Simulation summary

SevenNet-0+D3(BJ) (machine-learned potential) predicts that LiBiO3 (lithium bismuthate) in R-3, #148 has a volume of 12 Å³/atom.
LDA predicts that Mg2SnSiN4 in I-4 has a volume of 12 Å³/atom.
PW91 predicts that cubic perovskite cesium tin triiodide (+1.6% uniaxial deformation along [001]) has a volume of 51 Å³/atom. As measured, unstrained CsSnI3 (Pnma) has a volume of 43.59 Å³/atom (300 K, diffraction).
r2SCAN+rVV10 gives SnMgSTe in R3m, #160 (-0.5% (0001) biaxial strain) a volume of 25 Å³/atom.
PET-MAD-S 1.6 (machine-learned potential) gives CoWP in Pnma, #62 (at a pressure of 12 GPa) a volume of 11 Å³/atom.
GFN1-xTB (tight binding) gives W2SSe3 in P-3m1 (at 1.5 GPa) a volume of 18 Å³/atom.
r2SCAN predicts that Ga5P4As in Cm has a volume of 21 Å³/atom.
SevenNet-0 (machine-learned potential) predicts that Mo2FeB2 in P4/mbm (+2% uniaxial strain along [100]) has a volume of 11 Å³/atom. Measurements on unstrained Mo2FeB2 (P4/mbm) find a volume of 10.60 Å³/atom (diffraction).
PBEsol gives YGaAl2N4 in Cm, #8 a volume of 12 Å³/atom.
PBEsol predicts that Pb2Sn4Se3Te3 in P2/m, #10 (-2.4% (001) biaxial strain) has a volume of 29 Å³/atom.
r2SCAN gives BaAl2 in Fd-3m a volume of 26 Å³/atom.
PBE gives lanarkite (Pb2SO5) (-3% uniaxial deformation along [010]) a volume of 16 Å³/atom. When unstrained Pb2SO5 (C2/m) is measured, the volume is 15.39 Å³/atom (diffraction).
EAM (force field) gives NiAg2 in I4/mmm, #139 a volume of 15 Å³/atom.
PBE gives NaLiNb2O6 in R32, #155 a volume of 12 Å³/atom.
MACE-MPA-0 (machine-learned potential) predicts that HfZrAs4 in Pmn21 (+3% biaxial strain in the (100) plane) has a volume of 20 Å³/atom.
MACE-MPA-0 (machine-learned potential) gives TiS (titanium(II) sulfide) in R-3m, #166 (remark: doubtful: it relaxed to a cell whose proportions differ from the given one's by over 8%) a volume of 15 Å³/atom. Experimentally, it has a volume of 14.86 Å³/atom (diffraction).
PET-MAD-S 1.6 (machine-learned potential) gives LaY4N5 in R-3m, #166 (+2% (0001) biaxial strain) a volume of 16 Å³/atom.
PBE gives Al2Ga2P3As in Pm, #6 (-0.8% uniaxial deformation along [100]) a volume of 22 Å³/atom.
PBE predicts that Hg3S2Se in P-3m1, #164 has a volume of 23 Å³/atom.
WC predicts that TaP (tantalum phosphide) in I41md, #109 has a volume of 16 Å³/atom.
PET-OMat-S (machine-learned potential) gives LiCdAuSn in F-43m, #216 a volume of 20 Å³/atom.
PBEsol gives La2Mn2O7 in Fd-3m, #227 a volume of 12 Å³/atom.
SevenNet-l3i5+D3(BJ) (machine-learned potential) predicts that Al4GeO8 in C2/m, #12 has a volume of 10 Å³/atom.
optB88-vdW predicts that SnSi4C3Ge2 in R3m, #160 has a volume of 16 Å³/atom.